Computed values

* iridium: DFT-PBE volume 14 Å³ per atom [observed: volume 14.15 Å³/atom (diffraction)]
* vacancy-ordered double perovskite cesium tellurium iodide: DFT (r2SCAN) volume 47 Å³ per atom
* monoclinic WO2 (P21/c): r2SCANh volume 11 Å³ per atom [observed: volume 11.09 Å³/atom (diffraction)]
* RbAg2SbS4 (P3221, #154): AM05 volume 26 Å³ per atom [observed: volume 26.49 Å³/atom (diffraction)]
* rock-salt ZrC (Fm-3m): vdW-DF3-opt2 volume 13 Å³ per atom [observed: volume 12.98 Å³/atom (298 K, diffraction)]
* B2 YIr (Pm-3m, #221): r2SCAN+rVV10 volume 20 Å³ per atom [observed: volume 19.65 Å³/atom (diffraction)]
* D022 vanadium trialuminide (I4/mmm, #139): r2SCANh volume 14 Å³ per atom
* molybdenum sesquisulfide (P21/m, #11): LAK volume 18 Å³ per atom [observed: volume 16.48 Å³/atom (diffraction)]
* LiCu3TiS4 (P-43m, #215): DFT (r2SCAN) volume 18 Å³ per atom
* chromium(III) oxychloride (Pmmn, #59): vdW-DF-cx volume 16 Å³ per atom
* CsYTe3O8 (R-3, #148): LAK volume 18 Å³ per atom [observed: volume 17.48 Å³/atom (298 K, diffraction)]
* monoclinic gallium telluride (C2/m, #12): optB88-vdW volume 31 Å³ per atom [observed: volume 29.94 Å³/atom (diffraction)]
* mercuric sulfate (Pmn21, #31): PET-MAD (a learned potential that was trained on r2SCAN), at its own relaxed structure and not DFT's volume 13 Å³ per atom [observed: volume 12.65 Å³/atom (diffraction)]
* chalcopyrite copper gallium diselenide: optB86b-vdW volume 22 Å³ per atom [observed: volume 21.76 Å³/atom (293 K, diffraction)]
* RbSb (P212121, #19): DFT (LDA) volume 39 Å³ per atom [observed: volume 42.17 Å³/atom (diffraction)]
* barium magnesium fluoride (Cmc21, #36): r2SCAN0 volume 14 Å³ per atom [observed: volume 14.47 Å³/atom (150 K, diffraction)]
* B2 rhodium aluminide: rev-vdW-DF2 volume 13 Å³ per atom
* CsCl-type TiRu: vdW-DF2 volume 16 Å³ per atom [observed: volume 14.47 Å³/atom (diffraction)]
* cubic cobalt diselenide (Pa-3, #205): r2SCAN+D4 volume 17 Å³ per atom [observed: volume 16.76 Å³/atom (diffraction)]
* Ti2AlC MAX phase (P63/mmc, #194): revTPSS volume 14 Å³ per atom
* MgFe2O4 (Imma): hybrid DFT (HSE06) volume 10 Å³ per atom [observed: MgFe2O4 (P4122): volume 9.98 Å³/atom (diffraction)]
* L12 Mn3Ir (Pm-3m, #221): r2SCAN+rVV10 volume 14 Å³ per atom
* potassium trimolybdate (C2/c, #15): BLYP volume 19 Å³ per atom [observed: volume 16.02 Å³/atom (diffraction)]
* WB4 (P63/mmc): r2SCAN+rVV10 volume 8 Å³ per atom